TaLuSe4 (P2/c, #13) | SCAN | computed band gap E_g 0.7 eV
ZrWMn4 (F-43m) | HSE06 hybrid DFT | computed band gap E_g 0.0 eV
HgSn4PbSe6 (P2/m, #10) | optB88-vdW | computed band gap E_g 0.0 eV
Ta3NbRu2 (C2/m) | r2SCAN+SOC | computed band gap E_g 0.0 eV
NbOBrI2 (C2/m, #12), biaxially strained by +1% in the (010) plane | HSE06+D3(BJ) | computed band gap E_g 1.4 eV
Nb3MnSi2Sn2 (P-6m2, #187) | HSEsol | computed band gap E_g 0.0 eV
Xe (Im-3m, #229) | GW (G₀W₀@PBEsol) | computed band gap E_g 9.5 eV [expt.: Xe (solid, Fm-3m): band gap 9.32 eV (4.2 K, exciton absorption series limit)]
Hf2SSe3 (P3m1), -3% biaxial strain in the (0001) plane, other dimensions held | r2SCAN+D3(BJ) | computed band gap E_g 0.3 eV [expt.: unstrained Hf2SSe3 (alloy, P-3m1): band gap 1.35 eV (300 K, optical absorption edge)]
Sn4SSeTe2 (Cmmm, #65), lattice parameters set to Ge4SSeTe2 values | HSE06 hybrid DFT | computed band gap E_g 0.0 eV
SnIn2SrO6 (R-3, #148), biaxially strained by +1% in the (0001) plane | r2SCANh | computed band gap E_g 3.7 eV
Hg3Pb2S4Se (R3m, #160), lattice parameters set to Pb2Cd3S4Se values | DFT-LDA (remark: doubtful: the gap is so narrow that the bands may be crossed or inverted) | computed band gap E_g 0.0 eV
kyanite (Al2SiO5), [010] axis strained uniaxially by -1.5% | GW (G₀W₀@HSE06) | computed band gap E_g 9.3 eV [expt.: unstrained Al2SiO5 (kyanite, P-1): band gap 9.4 eV (300 K, normal-incidence specular reflectance)]